DFT-HSE06 gives Cs3CuF9Pb2 in C2/m, monoclinic a calculated band gap of 3.6 eV.

DFT-HSE06 predicts that RbLiUCl5 in C2/c has a calculated band gap of 3.1 eV.

DFT-HSE06 predicts that AsLiNiO4 in Imma, orthorhombic has a calculated band gap of 4.6 eV.

DFT-r2SCAN gives In4La3Rh2 in P-6, hexagonal a calculated band gap of 0.0 eV.

DFT-HSE06 predicts that AsBa in P-62m, hexagonal has a calculated band gap of 1.0 eV.

DFT-HSE06 gives Ba2YMnTe5 in Cmc21 a calculated band gap of 0.0 eV.

DFT-HSE06 gives KAg2VCl6 in R3 a calculated band gap of 2.4 eV.

DFT-HSE06 predicts that BiNa2O6U in P21/c, monoclinic has a calculated band gap of 0.0 eV.

GW (G₀W₀@r2SCAN) gives hexagonal GaInO3 a calculated band gap of 3.6 eV. Measurements on GaInO3 (β-Ga2O3 type, C2/m) find a band gap of 3.3 eV (approximate).

DFT-HSE06 predicts that AlAmO5Ta in C2/c, monoclinic has a calculated band gap of 1.3 eV.

DFT-r2SCAN predicts that CS3Sc8Se3 in R-3m, rhombohedral has a calculated band gap of 0.0 eV.

DFT-HSE06 gives NH4SCN in P21/c a calculated band gap of 5.5 eV.

DFT-HSE06 gives RbLiSnO2 in C2/m a calculated band gap of 2.9 eV.

DFT-HSE06 predicts that CrO6SrTe in P-31c, trigonal has a calculated band gap of 2.9 eV.

DFT-r2SCAN predicts that KTl(SH)2 in I4/m has a calculated band gap of 2.4 eV.

DFT-HSE06 gives LiNa2Sc3Se6 in C2/m, monoclinic a calculated band gap of 2.2 eV.

DFT-HSE06 predicts that Na6VH8 in Fm-3m has a calculated band gap of 3.3 eV.

DFT-r2SCAN predicts that KO7P2Yb in P21/c, monoclinic has a calculated band gap of 0.9 eV.

DFT-r2SCAN predicts that AgF6Pu in P-31c, trigonal has a calculated band gap of 0.6 eV.

DFT-HSE06 predicts that C17H15ClO5 in P-1 has a calculated band gap of 3.2 eV.

DFT-HSE06 predicts that CrLi2O6Po in R3, rhombohedral has a calculated band gap of 2.4 eV.

DFT-HSE06 predicts that Cs2KPaSe4 in P2/m has a calculated band gap of 2.2 eV.

GW (G₀W₀@r2SCAN) gives anti-Ruddlesden–Popper As2Ba4O a calculated band gap of 1.6 eV.

DFT-HSE06 gives Cs3Te6Th2Tl in C2/m, monoclinic a calculated band gap of 1.4 eV.

DFT-HSE06 predicts that AgNbO3 in R-3 has a calculated band gap of 3.9 eV. Experiment gives AgNbO3 (Pbcm) a band gap of 2.8 eV (polycrystal, UV-vis absorption).

DFT-r2SCAN predicts that Au2InSr2 in C2/c, monoclinic has a calculated band gap of 0.0 eV.

r2SCAN+U gives F5Fe4O3 in Pc, monoclinic a calculated band gap of 1.0 eV.

DFT-HSE06 gives K2RuO4 in Pnma a calculated band gap of 2.7 eV.

DFT-HSE06 predicts that Nb4O5 in P42/nmc, tetragonal has a calculated band gap of 0.9 eV.

DFT-HSE06 gives Ag3GeF9 in C2/c a calculated band gap of 1.0 eV.

DFT-HSE06 gives Cl3GaH2 in Cmcm, orthorhombic a calculated band gap of 4.6 eV.

DFT-HSE06 gives MnS4Te in P2/m, monoclinic a calculated band gap of 0.1 eV.